* chromium iron cobalt silicide (CrFeCoSi) [F-43m]: optB86b-vdW (remark: doubtful) magnetic moment per atom 0.64 μB per atom; vs measured: CrFeCoSi (alloy, Fm-3m): saturation moment per atom = 0.705 μB (saturation magnetization)
* Ta2NbCo6Ga3 [Immm]: HSE03 magnetic moment per atom 0.51 μB per atom
* YNi3Au2 [P6/mmm], on the lattice of YNi3Cu2: r²SCAN magnetic moment per atom 0.08 μB per atom
* iron hafnium fluoride (FeHfF₆) [R-3m]: r²SCAN magnetic moment per atom 0.50 μB per atom
* PtNi intermetallic [R-3m], -0.5% (11-20) biaxial strain: GGA-PBEsol magnetic moment per atom 0.48 μB per atom; vs measured: unstrained PtNi (disordered, Fm-3m): saturation moment per atom = 0.25 μB (disordered, vibrating sample magnetometer)
* Co₃Ni intermetallic [Pm-3m], at 3 GPa: HISS magnetic moment per atom 1.60 μB per atom
* Cd₂MnI₅Cl [Cm], +3% [100] uniaxial strain: r²SCAN+rVV10 magnetic moment per atom 0.56 μB per atom
* rubidium chromium fluoride (RbCrF₆) [R-3], -3.6% (0001) biaxial strain: HSEsol magnetic moment per atom 0.12 μB per atom
* ScMnCo4 [F-43m]: GGA-PBEsol magnetic moment per atom 1.50 μB per atom
* LiFeF6 [P312], on the lattice of LiRuF6: r²SCAN magnetic moment per atom 0.38 μB per atom
* SmIrPt intermetallic [Imma]: r²SCAN+SOC magnetic moment per atom 1.83 μB per atom
* CoZnI3Br [P1]: SCAN0 magnetic moment per atom 0.50 μB per atom
* Sc₃TiIn₄ intermetallic [I4/mmm], fixed LuSc₃In₄ cell: LDA magnetic moment per atom 0.07 μB per atom
* CoAu2CuSn2 [Immm]: AM05 (remark: not the ground state) magnetic moment per atom 0.14 μB per atom
* VMn₂Zn intermetallic [P4/mmm]: GGA-PBEsol (remark: doubtful) magnetic moment per atom 0.70 μB per atom
* NiN [F-43m], on the lattice of MnN: r²SCAN+rVV10 magnetic moment per atom 0.00 μB per atom
* HfRuVN3 [Imm2], on the lattice of HfTiVN3: r²SCAN magnetic moment per atom 0.33 μB per atom
* PrPdSn [P-62m]: HSE magnetic moment per atom 0.70 μB per atom
* calcium gold manganese silicide (CaAuMnSi₂) [I-4m2]: PBEsol+SOC magnetic moment per atom 0.69 μB per atom
* chromium aluminum chloride (CrAlCl₆) [R-3]: PBEsol+U+SOC magnetic moment per atom 0.38 μB per atom
* MnIr2Al [Fm-3m], on the lattice of MnCo2Al: HSE magnetic moment per atom 1.07 μB per atom
* Ni3In [P63/mmc], +3% biaxial strain in the (11-20) plane: WC magnetic moment per atom 0.13 μB per atom
* Ni₅Sn intermetallic [Cmmm]: rev-vdW-DF2 magnetic moment per atom 0.02 μB per atom
* RhAu intermetallic [I4₁/amd], fixed RhPt cell: HISS magnetic moment per atom 0.65 μB per atom